Computed values

| Compound | Space group | Case | expt. | Theory | Remark | Result |
|---|---|---|---|---|---|---|
| clausthalite (lead selenide) | - | (001) biaxial strain, ε = -1% | - | r2SCAN meta-GGA | - | lowest optical phonon at the zone centre (negative if imaginary) 25.50 cm⁻¹ |
| monoclinic GeSi5C5Sn | Pm | (001) biaxial strain, ε = -2% | - | PET-MAD-S 1.6 (machine-learned potential) | - | volume 12.1 Å³ per atom |
| cubic potassium hexachlorostannate | Fm-3m | - | - | DFT (PBE) | doubtful | hole mass (harmonic mean over directions) 1.197 m_e |
| tetragonal Nb4Ni3P8 | P-4m2 | - | - | DFT (PBE) | - | density of states within about 0.4 eV of the Fermi level 0.415 states/eV per atom |
| CuGaCr4S8 | F-43m | +1% uniaxial strain along [111] | unstrained CuGaCr4S8 (cubic breathing pyrochlore (A-site ordered spinel), F-43m): a = 9.907 Å (35 K, powder XRD) | DFT (PBE) | - | lattice constant a 9.989 Å; density 3.983 g/cm³; mean distance to the nearest neighbour 2.337 Å; shortest distance from Cr to its first shell of neighbours 2.372 Å; longest distance from Cr to its first shell of neighbours 2.446 Å |
| rhombohedral Bi2SSeTe | R3m | ordered R3m structure with 50% unlike-atom pairs | - | MACE-MPA-0 (machine-learned potential) | doubtful: it includes the strain energy of another functional's geometry | formation energy -0.33 eV per atom |
| rhombohedral ordered Cd0.5Hg0.5S0.5Te0.5 | R3m | (0001) biaxial strain, ε = -3% | - | PET-OMAD-S (machine-learned potential) | without LO-TO splitting | highest zone-center phonon frequency 262 cm⁻¹ |
| beta-zirconium | Im-3m | - | - | r2SCAN meta-GGA | - | density of states within about 0.2 eV of the Fermi level 1.768 states/eV per atom; mean Fermi velocity 4.096 10⁵ m/s |
| monoclinic GeBiSbTe4 | P2 | (001) biaxial strain, ε = +1.2% | - | DFT (PBE) | - | lattice constant a 7.498 Å; lattice constant b 9.274 Å; lattice constant c 7.347 Å; density 6.307 g/cm³; mean distance to the nearest neighbour 2.882 Å; shortest distance from Bi to its first shell of neighbours 2.966 Å |
| cubic Nb6AlSb | Pm-3 | +1% [111] uniaxial strain | - | DFT (PBE) | - | volume 18.1 Å³ per atom |
| tetragonal MgCu2 | I4/mmm | +3% [100] uniaxial strain | - | PBE+D3(BJ) | doubtful | energy relative to the unstrained cell -1.171 meV/atom |
| Be2YN2Cl | P-6m2 | +1.6% biaxial strain in the (0001) plane, other dimensions held | - | GLLB-SC | - | mean electron effective mass 1.20 electron masses |
| orthorhombic BaLuO2I | Cmcm | at the lattice parameters of BaBiO2I | - | HSE06 hybrid DFT | - | computed band gap 4.09 eV |
| trigonal ordered GaTe0.25Se0.25S0.5 | P3m1 | (0001) biaxial strain, ε = +1% | - | rVV10 | - | energy relative to the unstrained cell 1.537 meV/atom; mean in-plane stress, positive in tension 0.949 GPa |
| orthorhombic Pb2LaTaO6 | Pmm2 | - | - | r²SCAN+rVV10 | doubtful: it includes the strain energy of another functional's geometry | formation energy -2.50 eV per atom |
| monoclinic Zr6TiGeO16 | C2 | - | - | DFT (PBE) | - | hole mass (harmonic mean over directions) 1.901 m_e |